{"compound": "InAl5As6", "space_group": "P-3m1", "system": "Pb substituting for Al (Pb_Al) (site 2 of 3), dopant: Pb, 20%", "method": "r2SCAN", "a-axis lattice constant [Å]": 3.862, "c-axis length [Å]": 19.07, "mean distance between the dopant and its 8 nearest neighbours [Å]": 3.148, "relative change in volume per atom [%]": 8.421}
{"compound": "lutetium orthoaluminate", "space_group": "R3m", "system": "Ti substituting for Lu (Ti_Lu), 1 out of 7", "method": "PBE", "a-axis lattice constant [Å]": 3.349, "c-axis length [Å]": 17.64, "mean distance between the dopant and its 6 nearest neighbours [Å]": 2.096, "relative change in volume per atom [%]": -2.230}
{"compound": "TaWSSe3", "space_group": "P3m1", "system": "Fe substituting for W (Fe_W), 1 out of 4", "method": "rVV10", "a-axis lattice constant [Å]": 3.405, "c-axis length [Å]": 12.64, "mean distance between the dopant and its 6 nearest neighbours [Å]": 2.471, "relative change in volume per atom [%]": -0.609}
{"compound": "MnP-type nickel monogermanide", "method": "PBE", "a-axis lattice constant [Å]": 5.396, "lattice parameter b [Å]": 3.478, "c-axis length [Å]": 5.843, "mass density [g cm⁻³]": 7.956, "mean distance to the closest neighbouring atom [Å]": 2.354, "min. internuclear distance [Å]": 2.354, "measured": "a = 5.4, b = 3.45, c = 5.85 Å (powder, X-ray diffraction, on the paper's own axes)"}
{"compound": "Fe2CoNi", "space_group": "P4/mmm", "method": "PBE", "a-axis lattice constant [Å]": 2.908}
{"compound": "rock-salt TiN", "space_group": "Fm-3m", "system": "C substituting for N, 1 in 16", "method": "PBEsol", "a-axis lattice constant [Å]": 4.212, "mean distance between the dopant and its 6 nearest neighbours [Å]": 2.091, "relative change in volume per atom [%]": 0.405}
{"compound": "ordered Sc0.8In0.2N", "space_group": "R-3m", "method": "r2SCAN", "a-axis lattice constant [Å]": 3.219, "c-axis length [Å]": 39.15}
{"compound": "orthorhombic perovskite lanthanum scandium oxide", "method": "PBEsol", "a-axis lattice constant [Å]": 5.773, "lattice parameter b [Å]": 8.047, "c-axis length [Å]": 5.642, "mass density [g cm⁻³]": 5.875, "mean distance to the closest neighbouring atom [Å]": 2.147, "min. internuclear distance [Å]": 2.089, "measured": "a = 5.791, b = 8.095, c = 5.68 Å (diffraction, on the paper's own axes), density = 5.786 g/cm³ (perovskite, from unit-cell volume)"}
{"compound": "In3GaTeSe3", "space_group": "P3m1", "method": "PBE+D3(BJ)", "a-axis lattice constant [Å]": 4.033, "c-axis length [Å]": 16.81}
{"compound": "HfZrTi2N4", "space_group": "Pmmm", "method": "r2SCAN", "a-axis lattice constant [Å]": 3.128, "lattice parameter b [Å]": 4.411, "c-axis length [Å]": 6.262}
{"compound": "Ti2ZrCN2", "space_group": "I4mm", "method": "r2SCAN", "a-axis lattice constant [Å]": 3.109, "c-axis length [Å]": 13.34}
{"compound": "ordered Sc0.5In0.5N", "space_group": "P4/mmm", "system": "Ge substituting for N (Ge_N) (next to 2 In and 4 Sc), 1 out of 16", "method": "PBEsol", "a-axis lattice constant [Å]": 3.277, "c-axis length [Å]": 4.637, "mean distance between the dopant and its 6 nearest neighbours [Å]": 2.501, "relative change in volume per atom [%]": 4.902}
{"compound": "In3AsSb2", "space_group": "P-3m1", "system": "Se substituting for As (Se_As), 1 out of 4", "method": "PBEsol", "a-axis lattice constant [Å]": 4.110, "c-axis length [Å]": 10.66, "mean distance between the dopant and its 6 nearest neighbours [Å]": 2.906, "relative change in volume per atom [%]": 0.600}
{"compound": "CoNi3Si8", "space_group": "Pmmm", "method": "PBEsol", "a-axis lattice constant [Å]": 3.793, "lattice parameter b [Å]": 5.341, "c-axis length [Å]": 7.583}
{"compound": "InGaPSb", "space_group": "R3m", "method": "PBE", "a-axis lattice constant [Å]": 4.286, "c-axis length [Å]": 21.43, "mass density [g cm⁻³]": 4.928, "mean distance to the closest neighbouring atom [Å]": 2.594, "min. internuclear distance [Å]": 2.559}
{"compound": "CuAlCr4S8", "space_group": "I-4m2", "system": "Cd substituting for Cr (Cd_Cr), 1 out of 8", "method": "PBE", "a-axis lattice constant [Å]": 7.102, "c-axis length [Å]": 10.03, "mean distance between the dopant and its 6 nearest neighbours [Å]": 2.620, "relative change in volume per atom [%]": 2.270}